DFT results

Q: What does GGA-PBEsol give for the (112̄0) facet of AuBaMg₂ (space group R3m) (9.6 Å thick)?
A: The theoretical electronic band gap is 0.00 eV.

Task: estimate the HSE result for the (112̄0) facet of AuNiPdSn₂ (space group P3m1) (4.4 Å thick).
Answer: theoretical electronic band gap 0.00 eV

Task: estimate the HSEsol result for an atomically thin sheet of InTe (space group R3̄m) (3-layer).
Answer: theoretical electronic band gap 1.27 eV
Measurements on InTe (P63/mmc) find a band gap of 2.1 eV (film, 1 layer, scanning tunnelling spectroscopy).

Q: What does HSE give for the (112̄0) facet of AlCaPtSr (space group R3m) (6.5 Å thick)?
A: The theoretical electronic band gap is 0.00 eV.

Q: What does HSE give for a (101̄0) surface slab of AgSc₆Zr₂ (~15 Å thick, indexed on the ordered crystal's axes, outermost Sc replaced by Y)?
A: The theoretical electronic band gap is 0.00 eV.

Q: What does HSE give for a (110) surface slab of AuMgSr₂ (~8 Å thick, indexed on the ordered crystal's axes, outermost Au replaced by Cu)?
A: The theoretical electronic band gap is 0.00 eV.

Q: What does HSE give for RuIrCo2Zn12 (space group Fmm2)?
A: The theoretical electronic band gap is 0.00 eV.

Q: What does GAM give for CoNb₂Ru₅Ta₂ (space group Cm)?
A: The theoretical electronic band gap is 0.00 eV.

Q: What does MVS give for the (110) surface of SrMgLaIn (space group P4mm) (11.1 Å film)?
A: The theoretical electronic band gap is 0.00 eV.

Q: What does r2SCAN+D3(BJ) give for the (100) facet of CuLi₅O₄ (space group P1̄) (13.2 Å thick)?
A: The theoretical electronic band gap is 1.33 eV.

Q: What does r²SCAN give for the (100) facet of Ni₂PtRh (space group I4̄m2) (7.3 Å thick)?
A: The theoretical electronic band gap is 0.00 eV.

Q: What does HSE give for the (112̄0) facet of BiSbSnZn (space group R3m) (4.5 Å thick)?
A: The theoretical electronic band gap is 0.94 eV.

Q: What does HSE give for the (100) facet of AsScTe (space group P4/nmm) (9.7 Å thick)?
A: The theoretical electronic band gap is 0.00 eV.

Task: estimate the TASK result for O₈Sr₆Ti (space group Fm3̄m).
Answer: theoretical electronic band gap 4.37 eV

Task: estimate the GGA-PBEsol result for the (001) surface of FeAs4 (space group C2/m) (18.6 Å film).
Answer: theoretical electronic band gap 0.00 eV

Task: estimate the LDA result for the (101) surface of MnPd4Al5 (space group P4/mmm) (11.8 Å film).
Answer: theoretical electronic band gap 0.00 eV

Task: estimate the r²SCAN result for BaMgAg (space group I4/mmm).
Answer: theoretical electronic band gap 0.00 eV

Task: estimate the r²SCAN result for the (010) facet of RhY₆Zn₅ (space group Cmmm) (7.4 Å thick).
Answer: theoretical electronic band gap 0.00 eV

Q: What does HSE give for ordered Ti₀.₇₅Zr₀.₂₅O₂ (space group I4̄2m)?
A: The theoretical electronic band gap is 4.04 eV.

Task: estimate the HSE result for GePdPt (space group P3m1).
Answer: theoretical electronic band gap 0.00 eV

Q: What does LDA give for the (101̄0) facet of AgAlSc₄Zn₂ (space group R3̄m) (6.8 Å thick)?
A: The theoretical electronic band gap is 0.00 eV.

Task: estimate the r2SCAN+SOC result for the (110) facet of Hf₂N₅NbZr₂ (space group I4mm) (4.5 Å thick).
Answer: theoretical electronic band gap 0.00 eV

Task: estimate the HSE result for ordered In₀.₅Ga₀.₅As (space group P4/mmm).
Answer: theoretical electronic band gap 0.00 eV
Experimentally, In0.5Ga0.5As (alloy, F-43m) has a band gap of 0.72 eV (polycrystal, 300 K, direct, n = 5e16 to 2.5e18 cm-3, photoconductivity).

Task: estimate the HISS result for the (11-20) surface of CaHgBr2 (space group R-3m) (10.4 Å film).
Answer: theoretical electronic band gap 3.61 eV

Task: estimate the GGA-PBEsol result for the (001) surface of RuAl3 (space group P42/mnm) (9.8 Å film).
Answer: theoretical electronic band gap 0.00 eV

Task: estimate the r2SCAN+D3(BJ) result for the (112̄0) facet of CdS₂TeZn₂ (space group P3m1) (10.2 Å thick).
Answer: theoretical electronic band gap 1.80 eV

Task: estimate the MS-PBEl result for the (001) facet of Cr₂N₅Ti₃ (space group Immm) (7.3 Å thick).
Answer: theoretical electronic band gap 0.00 eV

Q: What does MS-B86bl give for an atomically thin sheet of ReS₃Se₃W₂ (space group Cm) (1 layer thick)?
A: The theoretical electronic band gap is 0.00 eV.

Task: estimate the r²SCAN result for the (101) facet of HfMoN (space group P4/nmm) (8.8 Å thick).
Answer: theoretical electronic band gap 0.00 eV

Task: estimate the GGA-PBEsol result for the (100) surface of YPt2Si (space group Pnma) (3.6 Å film).
Answer: theoretical electronic band gap 0.00 eV

Task: estimate the GGA-PBEsol result for the (100) facet of CaRhSb₂ (space group P4/nmm) (10.8 Å thick).
Answer: theoretical electronic band gap 0.00 eV

Q: What does LDA give for Au₂KPSe₄ (space group I222)?
A: The theoretical electronic band gap is 0.96 eV.